Simulation summary

Compound; Space group; Case; Theory; Remark; Result; observed
hydroxylated monoclinic HfO2(-111), with 2.3 terminal OH and 2.3 bridging OH per nm², after adsorbing 4.6 HF per nm²; -; removal of one surface atom as H2O(g), 1.31 nm² cell; HSE06//r²SCAN+rVV10; "not checked against measurements; a rebuilt layer, which a real surface needn't reach; an upper bound"; E_removal (easiest site found, any ligands from the surface) 1.02 eV; -
hexagonal lanthanum oxide; P-3m1; point defect V_{O}, 6-fold La-coordinated O site, mean distance 2.73 Å, total magnetic moment 0 μB for q = +2 and 1 μB for q = +1, metastable configuration for q = +2; HSE06; such values missed their lab check; free-to-bound emission linewidth at 0 K (electron capture in charge state +2) 0.44 eV; -
bare Ru(0001); -; "reaction Ru(dmbd)(CO)3 → C9H9O3Ru* + H* (by C-H scission; Ru(dmbd)(CO)3 = tricarbonyl(2,3-dimethylbutadiene)ruthenium) at a full inhibitor layer of butanethiol (bound by BuSH → C4H9S* + ½ H2; 5.7 per nm²), 1.57 nm² cell, gas at 10 Pa"; transition-state theory on r²SCAN+rVV10; "not checked against measurements; a structure isn't fully relaxed; from a constrained structure, not a true saddle; the final products' energy is unknown; with estimated vibrations"; "log10 of the net turnover frequency in s⁻¹ at 150 °C, neglecting competing reactions -78.9; log10 of the net turnover frequency in s⁻¹ at 250 °C, neglecting competing reactions -64.3; log10 of the net turnover frequency in s⁻¹ at 350 °C, neglecting competing reactions -54.4"; -
cyclo[C(CH2CH3)(SiH2)CHCHCHCH]* → EtCp* + SiH2* on Si-terminated CoSi2(111); -; -; optB88-vdW//rev-vdW-DF2; not checked against measurements; energy change of the surface reaction, each species adsorbed on its own -0.39 eV; -
aqueous conversion of [In(C2H3O3)(H2O)4]²⁺ (octahedral, singlet, ligand bound by 1 alcohol OH and 1 carboxyl O, protonated at coordinated alcohol O) to [In(C2H3O3)(H2O)6]²⁺ (dodecahedral, singlet, ligand bound by 1 alcohol OH and 1 carboxyl O, protonated at coordinated alcohol O); -; "balanced by liquid water; ligand, in any protonation state: glycolate"; r²SCAN-D4/SMD//B3LYP-D4 with no outer waters; not checked against measurements; standard Gibbs energy change at 25 °C 15.8 kJ/mol; -
Si in place of one Rh atom 0.5 Å below the Si-terminated MnP-type RhSi(011) surface; -; unit cell with b < a < c, Si leaves the site during geometry optimization; rev-vdW-DF2; this method missed its lab check on pure metals; E_sub (Si replacing Rh, solid Si and Rh as references) 1.79 eV; -
amorphous Al2O3 with 7.2 OH per nm²; -; reaction GaMe3 → GaMe2* + Me* (GaMe3 = trimethylgallium), 1.11 nm² cell; rev-vdW-DF2//r²SCAN+rVV10; "not checked against measurements; one patch of a glass that a learned potential made; other bonds change too; the slab has a lower form"; ΔE, separated reactants → adsorbed products -0.51 eV; -
gas-phase dissociative ionization e⁻ + phenol → C6H5O (SMILES Oc1[c]cccc1) + H⁺ + 2 e⁻; -; -; PBE0-D3(BJ)//ωB97X-D3(BJ); -; thermochemical threshold at 0 K 18.29 eV; -
polar orthorhombic (Pca21) ZrO2 with La on 12.5% of the cation sites and F on 6.25% of the anion sites; -; stress-free, one quasi-random Zr28La4O60F4 cell; PBEsol; -; "tr(ε^S)/3 (static, relative) 27.0; κ along the long axis a (static, fixed strain) 23.2; static dielectric constant along b at fixed strain 28.3; static dielectric constant parallel to the polarization axis c at constant strain 29.4"; -
MeCHO adsorbed on amorphous SiO2 with 4.1 F per nm²; -; coverage 0.69 per nm², reacted: its O on 1 Si, 1 of its C on 1 O, inserted into a surface bond, and in the surface 1 Si-O bond opened; HSE06-D3//r²SCAN+rVV10; "not checked against measurements; one small patch, and a learned potential made the glass; the surface is metastable, as it has a lower form; other products may be lower"; energy of reactive adsorption from the gas phase, negative for exothermic adsorption -1.22 eV; -
0.25 ML O(fcc)/Ir(111)-(2×2); -; "P atom (in Cl2P; bonded to 2 Cl, and to O and Ir of the surface) of reacted PCl3 (split into Cl2P (on Ir and O) and Cl (on Ir)), coverage = 0.98/nm2"; r²SCAN ΔSCF on r²SCAN+rVV10 geometries; "its lab check passed, but had no case like this; other products may be lower"; P 2p3/2 core-level binding energy (CLBE, Fermi-level reference, aligned to one measured peak) 131.91 eV; -
an isolated pair of neutral Cr and Tl atoms; -; lowest electronic state found, spin-unrestricted; scalar-relativistic r²SCAN; -; "net number of unpaired electrons at 0.7 Å 1; net number of unpaired electrons at 0.8 Å 1; net number of unpaired electrons at 0.9 Å 1; net number of unpaired electrons at 1 Å 1; net number of unpaired electrons at 1.1 Å 3; net number of unpaired electrons at 1.2 Å 5"; -
MoBr4* → MoBr3* + Br* on the Mo/Si-terminated (110) surface of tetragonal MoSi2; -; -; harmonic transition-state theory on optB88-vdW//rev-vdW-DF2; the same calculation in rev-vdW-DF2 missed its lab check on barriers; "log10 of the forward rate constant in s⁻¹ at 200 °C 7.9; log10 of the forward rate constant in s⁻¹ at 300 °C 8.8; log10 of the forward rate constant in s⁻¹ at 400 °C 9.4; log10 of the reverse rate constant in s⁻¹ at 300 °C, per site at unit coverages 10.8; log10 of the reactive sticking coefficient at 300 °C 0.0"; -
elementary step CH3CH2CH2CH2* → CH3CH2CH2CH* + H* at the Al/Ni-terminated (110) surface of NiAl; -; -; harmonic transition-state theory on RPBE//rev-vdW-DF2; -; "log10 of the forward rate constant in s⁻¹ at 200 °C 5.3; log10 of the forward rate constant in s⁻¹ at 300 °C 6.7; log10 of the forward rate constant in s⁻¹ at 400 °C 7.6; log10 of the reverse rate constant in s⁻¹ at 300 °C, per site at unit coverages 9.1"; -
titanium-doped HfO2 in the polar Pca2_1 phase, Ti on 12.5% of cation sites; -; Hf28Ti4O64 SQS (one configuration), (001) film, in-plane strain -2% biaxial, single domain, long axis labelled 1, polarization axis labelled 3 with its sense taken from the fluorite parent; r²SCAN+rVV10; not checked against measurements; "stiffness coefficient C11 469 GPa; stiffness coefficient C22 422 GPa; stiffness coefficient C33 432 GPa; stiffness coefficient C23 154 GPa; stiffness coefficient C13 138 GPa; stiffness coefficient C12 199 GPa"; -
tantalum disilicide (10-10) surface; P6422; outer planes as cut: Si/Ta2/Si/Si2 at depths of 0.0/0.8/1.5/2.2 Å; optB88-vdW//rev-vdW-DF2; not checked against measurements; E_vac − EF 4.63 eV; TaSi2 (P6422): work function 4.75 eV
zinc blende aluminum antimonide; -; point defect C_{i}; r²SCAN+rVV10; -; "minimum C–Al interatomic distance in charge state +1 1.94 Å; minimum C–Al interatomic distance in charge state -1 1.95 Å; minimum C–Al interatomic distance in charge state -2 1.91 Å"; -
beta-silicon nitride; -; point defect O_{i}, 1e20 neutral defects per cm³ at 300 K, in the relaxation time approximation; r²SCAN + T-matrix and Boltzmann transport; "this method missed its lab check; this method makes the pure crystal's conductivity far too high"; "phonon frequency f_50 at 50% of the accumulated κph 3.8 THz; phonon MFP at 50% thermal conductivity accumulation 390 nm"; -
a-InGaZnO4 at a low density of 5.24 g/cm³; -; "O atom (neighbours Zn at 1.94 Å (which has 4 O), Zn at 1.96 Å (4 O), In at 2.00 Å (4 O); 3.72 Å from the defect) at an O vacancy (charge 0; the missing O was bonded to 1 In, 1 Ga and 1 Zn; nearest metals Zn at 1.7 Å, In at 1.7 Å, Ga at 2.8 Å, In at 3.1 Å and Ga at 3.3 Å)"; LAK ΔSCF on r²SCAN geometries; "not checked against measurements; a learned potential made the glass"; O 1s BE shift vs. mean O BE of the defect-free film -0.73 eV; -
gas-phase electron-impact dissociative ionization Ir(O)H2 + e⁻ → H⁺ + Ir(O)H + 2e⁻; -; -; ωB97M-V//ωB97X-D3(BJ); not checked against measurements; thermochemical threshold at 0 K 16.41 eV; -
Y2Si2O7 (amorphous); -; reaction Y-O + H2O → Y-OH + H-O of one molecule with one Y-O bond, one site picked for a low TS, d(Y–O) = 2.32 Å, CN(attacked Y) = 8 O, CN(leaving O) = 1 Si + 2 Y, angles to the bond at O = 100°, 163°; rev-vdW-DF2 on r²SCAN+rVV10 geometries; "barely checked against measurements; a learned potential made the glass; other bonds change too; probably about 0.2 eV too low, to judge by coupled cluster on molecules; the search is unsure in glasses with a metal; the attacked bond doesn't fully break"; "relative TS energy ΔETS (w.r.t. the gas-phase reactant and guest-free glass) -0.87 eV; reaction barrier measured from the molecule's most stable state beside the bond 0.65 eV"; -
gaseous AlCl(NH2); -; name: amidochloroaluminium; PBE0-D3(BJ)//ωB97X-D3(BJ); not checked against measurements; "vertical ionisation energy (VIE) 8.41 eV; adiabatic IE 7.38 eV; EA (vertical) 1.18 eV; AEA 1.59 eV; E(neutral) − E(anion) at the anion's equilibrium geometry 2.05 eV"; -
gallium nitride; P63mc; WZ phase, relaxed [0001] tensile test, constant P = −2 GPa, σ and ε referenced to the hydrostatic state; r²SCAN; -; "shortest Ga–N bond length at peak stress among bonds present in the unstrained crystal 1.96 Å; max. Ga-N interatomic distance at max. stress (zero-strain neighbor list) 2.24 Å"; -
gas-phase dissociative electron attachment e⁻ + MoCp2(OH) → MoCp2 + OH⁻; -; -; ωB97M-V//ωB97X-D3(BJ); not checked against measurements; thermochemical threshold at 0 K 1.43 eV; -